Calculated properties

hexagonal Ta2IrAl3 (P6_3/mmc) was studied in SevenNet-l3i5 (machine-learned potential), where its bulk modulus equals 184 GPa.
LiSeAsS (Pm) was studied in HSE06, where its average electron effective mass equals 0.11 m₀.
Within PBEsol, tetragonal VCo3Al2 (P4/mmm) is found to have a near-Fermi-level density of states (DOS, window half-width ≈ 0.2 eV) of 0.732 states/eV per atom, a spin polarization P close to the Fermi level of 65.53 %, a polycrystalline shear modulus in the Voigt-Reuss-Hill approximation of 90.13 GPa, an E_VRH of 234.7 GPa, a stiffness matrix element C11 of 253.6 GPa and a stiffness matrix element C12 of 159.5 GPa.
Within r²SCAN+D3(BJ), trigonal Cd2HgZnSe4 (P3m1) (remark: doubtful: it includes the strain energy of another functional's geometry) is found to have a heat of formation of -0.60 eV per atom.
Within GW (G0W0@HSE06), NaAgCdGeSe4 (I-4) is found to have a theoretical bandgap energy of 2.23 eV.
triclinic Bi2In2S3O3 (P1) was studied in DD-r²SCANH, where its theoretical bandgap energy equals 2.33 eV.
trigonal YCu3Sb2 (P-3m1) was studied in HSE06 (remark: doubtful: the cell is unstable against strain in DFT), where its stiffness matrix element C11 equals 159.5 GPa, its stiffness matrix element C12 equals 60.03 GPa, its stiffness matrix element C13 equals 46.13 GPa, its stiffness matrix element C33 equals 122.8 GPa and its stiffness matrix element C44 equals 3.90 GPa.
Within optB86b-vdW, monoclinic LiCuSi4P6 (Cm) is found to have a mean atomic volume of 18.5 A^3/atom.
Within PBEsol, orthorhombic TiNi2 (Cmcm) (-1% uniaxial strain along [010]) is found to have a theoretical bandgap energy of 0.00 eV.
Within HSE06, orthorhombic LaNi3Zn2 (Cmmm) is found to have a mean atomic volume of 15.5 A^3/atom.
rhombohedral KBr2Cl (R-3m) was studied in AFQMC, where its cohesion energy equals 2.128 eV per atom.
Mg2Y3In (P-3m1) was studied in r²SCAN+SOC, where its theoretical bandgap energy equals 0.00 eV.
Within PBEsol, antifluorite K2O is found to have a theoretical bandgap energy of 1.85 eV.
Within r²SCAN0, powellite (CaMoO4) (-1.5% uniaxial strain along [110]) is found to have a theoretical bandgap energy of 6.08 eV. As measured, unstrained CaMoO4 (I41/a) has a band gap of 3.87 eV (powder, optical band gap).
monoclinic Ba2TcH7 (Cm) (+6.75% shear strain between [001] and [010]) was studied in vdW-DF3-opt2, where its theoretical bandgap energy equals 1.43 eV.
Within r²SCAN, monoclinic CuAu3Ag8 (C2/m) (remark: doubtful: the cell and its end members may not have kept one structure) is found to have an energy of mixing ΔE_mix (reference states: AuAg2 and CuAg2, both in space group Immm) of 6.812 meV/atom.
Sn2Ge7CSi2 (P1) was studied in PBEsol, where its near-Fermi-level density of states (DOS, window half-width ≈ 0.4 eV) equals 0.110 states/eV per atom.
Within r²SCAN, Cd2SnSiP4 (I-4) (-2.4% biaxial strain in the (110) plane) (remark: without LO-TO splitting) is found to have a highest-frequency Γ mode without LO–TO splitting of 483 1/cm.
Within DD-RSH-CAM+SOC, monoclinic BeZnPbTe3 (Cc) (on the lattice of BeZnCdTe3) is found to have a theoretical bandgap energy of 0.79 eV.
tetragonal BaTiNiAs2 (I-4m2) was studied in PET-OMat-S (machine-learned potential), where its polycrystalline shear modulus in the Voigt-Reuss-Hill approximation equals 29.87 GPa, its E_VRH equals 76.94 GPa, its stiffness matrix element C11 equals 103.6 GPa, its stiffness matrix element C12 equals 38.84 GPa, its stiffness matrix element C13 equals 45.79 GPa and its stiffness matrix element C33 equals 78.55 GPa.
monoclinic SrW2O6 (C2/m) (-0.5% biaxial strain in the (001) plane) was studied in HSE06, where its theoretical bandgap energy equals 2.57 eV.
SrAg2Te2 (P-3m1) was studied in HSE06, where its average electron effective mass equals 0.14 m₀.
Within PBEsol, Sr2AlNbO6 (Fm-3m) (-0.5% biaxial strain in the (110) plane) is found to have an E_strain of 0.691 meV/atom and an average in-plane normal stress (+ tensile, − compressive) of -1.905 GPa.
Within PET-MAD-S 1.6 (machine-learned potential), HfNbW2C4 (Cmmm) is found to have a bulk modulus of 288 GPa.